Q: What does MACE-MPA-0 (machine-learned potential) give for the (001) facet of barium titanium oxide (BaTiO3) in #15 (film 5.9 angstroms in thickness)?
A: The surface energy is 0.52 J/m2.

Task: estimate the HSE06 result for CrGeO4 in #109.
Answer: formation energy -1.78 eV/atom

Task: estimate the PBEsol result for the (010) surface of BaPdO3 in C2/m (11.3 Å film).
Answer: ionization energy 4.83 eV

Q: What does HSE06 give for Br at the N position in CuCNS in #186 (1/8 substitution)?
A: The calculated widest gap near the Fermi level is 1.984 eV and the calculated gap between filled and empty levels is 1.984 eV.
Measurements on undoped CuCNS (P63mc) find a band gap of 3.6 eV.

Q: What does HSE06 give for a neutral C vacancy defect (next to 3 Hf and 3 Zr) in Zr2HfC2N in #156 (pure-element reservoirs, 24-atom supercell) (remark: doubtful: it includes the strain energy of another functional's geometry)?
A: The formation energy is 2.05 eV.

Q: What does HSE06 give for neutral antisite Cu on the Ag sublattice (next to 2 Ag, 6 Cu and 4 Sn) in Ag-Cu-Ni-Sn compound Ag2Cu3NiSn2 in #6 (pure-element reservoirs, 32-atom supercell) (remark: doubtful: it includes the strain energy of another functional's geometry)?
A: The formation energy is -0.28 eV.

Q: What does PBEsol give for Y6PdCu5 in Cmmm?
A: The elastic Debye temperature is 283.6 K.

Q: What does r2SCAN+rVV10 give for Sb at the Te position (site 2 of 4) in ordered W0.5Mo0.5STe in #6 (1/8 substitution)?
A: The substitution energy is 1.21 eV.

Task: estimate the PBEsol result for PtSbAs in #198.
Answer: formation energy -0.51 eV/atom

Q: What does r2SCAN give for the (010) facet of La-Ir-Ga compound La5IrGa2 in #55 (film 12.1 angstroms in thickness)?
A: The calculated band gap is 0.00 eV.

Q: What does PBEsol give for the Mg-Rh-Al compound Mg2Rh2Al in #127?
A: The density of states within about 0.4 eV of the Fermi level is 0.280 states/eV per atom.

Q: What does r2SCAN+rVV10 give for the (100) facet of Cr-Rh compound Cr3Rh4 in #139 (film 6.6 angstroms in thickness) (remark: doubtful)?
A: The spin polarisation near the Fermi level is 24.20 % and the largest spin moment on one atom is 3.212 μB.

Q: What does r2SCAN give for the (010) facet of B4NP2As in #8 (film 7.6 angstroms in thickness)?
A: The mean distance to the nearest neighbour is 1.761 Å, the distance between the film's outermost nuclei is 7.006 Å and the shortest distance between two atoms is 1.429 Å.

Task: estimate the LDA+SOC result for the (10-10) facet of ordered Zr0.5Ti0.5Mn2 in #164 (film 4.1 angstroms in thickness).
Answer: net magnetic moment 0.76 μB/atom

Task: estimate the HSE06+D3(BJ) result for ReW3S2Se6 in #6.
Answer: density of states within about 0.4 eV of the Fermi level 0.155 states/eV per atom

Q: What does r2SCAN give for the (110) facet of Co-Ni-Al compound CoNi4Al5 in #12 (film 7.6 angstroms in thickness)?
A: The work function is 4.57 eV.